{"compound": "Cd2InSn", "space_group": "No. 11", "method": "DFT-r2SCAN", "formation energy from the elements [eV atom⁻¹]": 0.08}
{"compound": "AlB3N3P", "space_group": "No. 187", "method": "r2SCAN+rVV10", "hole effective mass (harmonic mean over directions) [mₑ]": 0.544, "median of the optical transition energies [eV]": 5.733}
{"compound": "CuSbTe2", "space_group": "No. 65", "method": "DFT-HSE06", "average volume per atom [Å³/atom]": 25.5}
{"compound": "C2H12Ga2N2", "space_group": "No. 14", "system": "pressure: 2 GPa", "method": "DFT (LDA)", "remark": "doubtful", "hole effective mass (harmonic mean over directions) [mₑ]": 1.718}
{"compound": "FeInF6", "space_group": "No. 166", "method": "DFT-r2SCAN", "remark": "not the ground state", "magnetic moment per atom [μB/atom]": 0.62}
{"compound": "Hf2TiPd2Ni2Sb4", "space_group": "No. 6", "method": "r2SCAN-L", "N(E) within ~0.4 eV of E_F [states/eV per atom]": 0.395}
{"compound": "BaAu2SnSeS3", "space_group": "P1", "method": "rMS-RPBEl", "calculated lowest direct band-gap energy E_dir [eV]": 0.964}
{"compound": "Fe2Ni9Ge", "space_group": "No. 123", "method": "DFT-r2SCAN", "average volume per atom [Å³/atom]": 10.9}
{"compound": "diaboleite (H4Pb2CuO4Cl2)", "method": "DFT-PBEsol", "magnetic moment per atom [μB/atom]": 0.08}
{"compound": "TlNa4Cl5", "space_group": "No. 71", "method": "DFT-PBEsol", "θ_D from the mean sound velocity [K]": 222.0}
{"compound": "Cd3Se2Te", "space_group": "P31m", "method": "DFT (LDA)", "calculated lowest direct band-gap energy E_dir [eV]": 0.269}
{"compound": "Ba2Ca2Zn2AsPBi2", "space_group": "No. 8", "system": "pressure: 3 GPa", "method": "DFT-HSE06", "calculated lowest direct band-gap energy E_dir [eV]": 0.888}
{"compound": "Mo4S6TeSe", "space_group": "No. 1", "method": "DFT (LDA)", "calculated lowest direct band-gap energy E_dir [eV]": 1.384}
{"compound": "TaP", "space_group": "No. 186", "method": "LDA (VWN)", "calculated electronic band gap [eV]": 0.00, "observed": "TaP (I41md): band gap = 0 eV (metallic, no gap)"}
{"compound": "AuNiCo6In4", "space_group": "No. 156", "method": "DFT-PBEsol", "N(E) within ~0.4 eV of E_F [states/eV per atom]": 1.169, "spin polarisation of the electronic states near the Fermi level [%]": -58.28, "maximum local spin moment [μ_B]": 1.761}
{"compound": "ZrMo3S8", "space_group": "No. 44", "system": "biaxially strained by -2% in the (010) plane", "method": "r2SCAN+D3(BJ)", "longest S–X distance (X = first-shell neighbor) [Å]": 2.547, "perpendicular strain ε_⊥ along the (010) normal [%]": 0.802}